Computed values

compound  space group  case  theory  remark  computed minimum direct energy gap [eV]  experimental value
SnSi7C8  P3m1  -3% uniaxial strain along [0001]  HSE06@PBE  -  3.705  -
triclinic Mg2Zn2Si4P3N5  P1, triclinic  uniaxial [100] strain of +2%, laterally clamped  PBE+D4  -  1.998  -
Hf2SSe3  -  isolated sheet, biaxially strained in plane by +3%  HSE06@PBE  -  1.954  -
Ta2O5  Pmm2  -  WC  -  2.592  Ta2O5 (Amm2): band gap 4.0 eV (powder, diffuse reflectance)
monoclinic Hf3ZrS8  C2/m, monoclinic  uniaxial [001] strain of +0.8%  r²SCAN+rVV10  -  1.062  -
monoclinic Pb5SnS3Se3  Cm, monoclinic  -  DFT (PBEsol)  doubtful: the gap is so narrow that the bands may be crossed or inverted  0.048  -
γ-Mg2GeO4  -  +1% equibiaxial strain in (110)  DFT (PBEsol)  -  3.066  Mg2GeO4 (spinel, Fd-3m): optical gap 5.1 eV (film, spectroscopic ellipsometry)
1T-HfS2  P-3m1, trigonal  +0.5% equibiaxial strain in (0001)  PBE+D3(BJ)  -  1.795  -